HSEsol predicts that Ti2CaSrO6 in Cmcm has a calculated E_g^dir of 3.477 eV.

PBE+D4 predicts that AlSb in F-43m has a calculated E_g^dir of 1.549 eV. Measurements on AlSb (F-43m) find a smallest direct gap of 2.2 eV.

PBE0 predicts that MgZnTe2 in P3m1 has a calculated E_g^dir of 2.926 eV.

PBEsol predicts that NaK2Cl3 in P-3m1 (biaxially strained by +1.5% in the (0001) plane) has a calculated E_g^dir of 4.892 eV.

PBE0@PBE gives AlGaN2 in P3m1 ([11-20], [1-100] shear strain component = +2.25%) a calculated E_g^dir of 4.982 eV.

HSE03 gives TiO2 in P42/nmc (same cell size and shape as ZrO2) a calculated E_g^dir of 3.171 eV. Experiment gives unstrained TiO2 (anatase, I41/amd) a smallest direct gap of 3.98 eV (experiment quoted from earlier work).

PBEsol predicts that Ti2ZrBa3O9 in P4/mmm (biaxially strained by -1.5% in the (100) plane) has a calculated E_g^dir of 1.944 eV.

HSE06@PBE gives a sheet of SnCdO2 a calculated E_g^dir of 2.305 eV.